2H-MoS2 (P63/mmc): theory against experiment

C11: lab: 238 GPa | calculated: r²SCAN+rVV10 230 GPa
Young's modulus: lab: 200 GPa (bulk, approximate) | calculated: HSE06+D3 135 GPa; r²SCAN+rVV10 96.5 GPa; r²SCAN+D4 92 GPa
Lattice thermal conductivity at 300 K: lab: 50 W/(m K) (thermal conductivity, multilayer, approximate); 52 W/(m K) (thermal conductivity, 298 K, few-layer) | calculated: Boltzmann equation in r²SCAN+D4 67.45 W/(m K); Boltzmann equation in the hybrid HSE06+D3, by the Boltzmann equation in HSE06 78.44 W/(m K); Boltzmann equation in PET-MAD, on a structure that the potential relaxed and DFT didn't, by the Boltzmann equation in a learned potential 61.2 W/(m K); Boltzmann equation in r²SCAN+rVV10 68 W/(m K); r²SCAN+rVV10 66 W/(m K)
C44: lab: 15 GPa (2H, neutron and x-ray scattering); 18.08 GPa (Raman interlayer shear modes) | calculated: r²SCAN+rVV10 9.7 GPa
Lattice constant a: lab: 3.159 Å (2H); 3.16 Å (hexagonal MoS2 type) | calculated: r²SCAN+D3(BJ) 3.169 Å; PBE+D3(BJ) 3.148 Å; r²SCAN+rVV10 3.173 Å; rVV10 3.215 Å; rev-vdW-DF2 3.167 Å
Static dielectric constant: lab: 6.28 (2H, along c, infrared reflectivity); 15.4 (2H, in the basal plane, infrared reflectivity) | calculated: r²SCAN+rVV10 11.8; r²SCAN and r²SCAN+rVV10 11.8; r2SCAN meta-GGA 11.8
Electronic dielectric constant: lab: 6.2 (single crystal, along c, oscillator fit to polarized infrared reflectance); 15.2 (2H, in the basal plane, infrared reflectivity); 6.25 (2H, single crystal, along c, 298 K, infrared reflectance) | calculated: r²SCAN+rVV10 and r²SCAN 11.7; r²SCAN+rVV10 shifted to the HSE06 gap 11.9; r2SCAN meta-GGA 11.7; an independent-particle absorption spectrum (r²SCAN, shifted to HSE06's gap), by independent particles 12.11; HSE06 hybrid DFT 11.3; HSE06, on the structure from r²SCAN+rVV10 11.32; r²SCAN and r²SCAN+rVV10 11.7; r²SCAN+D4 with independent particles and r²SCAN+D4's gap 12.76
C13: lab: 23 GPa | calculated: r²SCAN+rVV10 10.4 GPa